Computed values

* BiSb3SeTe5 (Cm, no. 8): PBE+D3(BJ) computed gap between the highest occupied and lowest unoccupied levels 0.016 eV
* NbTaLi2O6 (R-3, no. 148), (11-20) face, 7.8 Å slab: revPBE computed lowest direct band-gap energy E_dir 2.683 eV
* ZnCu3 (R-3m, no. 166): WC density of states N(E) averaged over approximately EF ± 0.2 eV 0.277 states/eV per atom, Fermi velocity averaged over the Fermi surface 10.35 10⁵ m/s
* α-PbO2-type GeO2, (0 0 1) face, 9.6 Å slab: DFT-PBEsol CBM depth below vacuum 5.25 eV
* cubic Mg2Si: DFT-PBE G_Hill 45.92 GPa, Young's modulus (Voigt–Reuss–Hill average) 107.7 GPa, C11 117.1 GPa, C12 23.63 GPa, C44 45.40 GPa, Voigt-Reuss-Hill Poisson ratio ν_VRH 0.172 [measured: shear modulus 47.6 GPa (Voigt average from measured stiffnesses), Young's modulus 120 GPa (antifluorite), C11 121 GPa (single crystal, 298 K, adiabatic), C12 22 GPa, C44 46 GPa, Poisson's ratio 0.18]
* Mo2W2Ge3Si5 (Pm, no. 6): DFT-r2SCAN length of lattice vector a 4.592 Å, lattice parameter b 4.599 Å, c-axis lattice parameter 7.968 Å
* NbTa5N6 (P-62m, no. 189): DFT-PBEsol softest optical mode frequency at q = 0 (negative if unstable) 149.4 cm⁻¹
* Ga2AlLi3S6 (C2, no. 5), sheet, 3-layer stack: r2SCAN+D3(BJ)-ATM computed Eg 2.66 eV